{"compound": "trigonal AlSiS3", "space_group": "P-31m", "method": "PET-OMat-S+D3(BJ) (machine-learned potential)", "average volume per atom [Å^3/atom]": 19.2}
{"compound": "Cd3Sc3As3SeS2", "space_group": "Cm", "method": "DFT (LDA)", "average volume per atom [Å^3/atom]": 26.1}
{"compound": "SrCaPt3Zn", "space_group": "R3m", "system": "-1.5% uniaxial strain along [1-100]", "method": "MACE-MPA-0 (machine-learned potential)", "average volume per atom [Å^3/atom]": 19.6}
{"compound": "triclinic Nb3VAu2", "space_group": "P1", "method": "DFT (r2SCAN)", "average volume per atom [Å^3/atom]": 17.1}
{"compound": "Pb6S2TeSe3", "space_group": "Amm2", "method": "hybrid DFT (HSE06)", "average volume per atom [Å^3/atom]": 29.6}
{"compound": "stannite CuMn2InSe4", "system": "-0.75% (001) biaxial strain", "method": "DFT-PBEsol", "average volume per atom [Å^3/atom]": 23.3}
{"compound": "rhombohedral TaO", "space_group": "R-3m", "system": "at a pressure of 4 GPa", "experiment": "TaO (Fm-3m) at ambient pressure: volume 10.81 Å³/atom (diffraction)", "method": "MACE-MPA-0 (machine-learned potential)", "average volume per atom [Å^3/atom]": 11.3}
{"compound": "rhombohedral KNaSe6At2", "space_group": "R3", "method": "hybrid DFT (HSE06)", "average volume per atom [Å^3/atom]": 43.0}